Task: estimate the a model fitted to full electron-phonon transport (PBEsol, on bands fitted to HSE06's, with spin-orbit coupling) result for stannite-type Cu₂ZnSiSe₄ (carriers: electrons).
Answer: best power factor with electrons, as a mean over directions, by a model fitted to full matrix elements 12 μW/(cm K²)

Q: What does r2SCAN give for the (110) facet of Ge4 In3 Ir3 (space group #229)?
A: The work function is 4.2 eV.

Task: estimate the r2SCAN+U result for Ni4 O5 V1 (space group #87).
Answer: energy of formation -1.4 eV/atom

Task: estimate the HSE06 result for F6 Ge1 Zn1 (space group #225) (remark: or more).
Answer: least vertical distance from the electrons' band to the next, near its edge, in HSE06 3 eV and least vertical distance from the electrons' band to the next, near its edge, in HSE06, up to 5 eV 5.00 eV

Q: What does r2SCAN give for Cl1 Rb1 (space group #194)?
A: The highest vibration at Γ, without the longitudinal shift is 159 cm⁻¹, the share of the strongest infrared line in the strength of all is 64 %, the strength of the strongest infrared line is 97 km/mol per formula unit, the strength per volume of all the infrared lines is 2.12 km/mol per Å³ and the frequency of the strongest infrared line is 116 cm⁻¹.
In experiments on Cl1 Rb1 (Fm-3m), the highest zone-centre phonon is 118 cm⁻¹ (film, far-infrared transmission).

Task: estimate the r2SCAN result for NaSc2AsS2 (space group R-3m).
Answer: energy of formation -1.8 eV/atom

Task: estimate the r2SCAN+rVV10 result for the (001) facet of Cd2 I3 Mg1 P1 (space group #6) (remark: may be polar).
Answer: surface energy 0.3 J/m2

Task: estimate the r2SCAN result for Al3 Ca1 Cu1 Zn1 (space group #187).
Answer: bulk modulus 79 GPa